DFT results

Task: estimate the SevenNet-l3i5+D3(BJ) (machine-learned potential) result for InGa2AsSb2 (space group I-4m2) (+1% uniaxial strain along [100]).
Answer: mean atomic volume 28.7 Å³ per atom

Task: estimate the DFT-PBEsol result for CoFe (space group P-6m2) (remark: doubtful).
Answer: mean atomic volume 9.8 Å³ per atom
As measured, CoFe (Pm-3m) has a volume of 11.66 Å³/atom (diffraction).

Task: estimate the PET-OMat-S (machine-learned potential) result for Ru2CuNi (space group Pmmm) (-1.5% biaxial strain in the (001) plane).
Answer: mean atomic volume 12.6 Å³ per atom

Task: estimate the rigid-ion Morse (force field) result for Zn2TiSnO6 (space group R3).
Answer: mean atomic volume 10.6 Å³ per atom

Q: What does DFT-r2SCAN give for GeSi2O6 (space group C2/c)?
A: The mean atomic volume is 10.9 Å³ per atom.

Q: What does DFT-PBE give for MoGeSi (space group I4mm)?
A: The mean atomic volume is 14.5 Å³ per atom.

Task: estimate the DFT-r2SCAN result for 4H-Si (space group P63/mmc).
Answer: mean atomic volume 20.1 Å³ per atom
Measurements on Si (Fd-3m) find a volume of 20.02 Å³/atom (298 K, diffraction).

Task: estimate the PBE+D3(BJ) result for ordered Zr0.5Ti0.5Se2 (space group P2/m).
Answer: mean atomic volume 22.4 Å³ per atom
In the lab, it shows a volume of 23.13 Å³/atom (diffraction).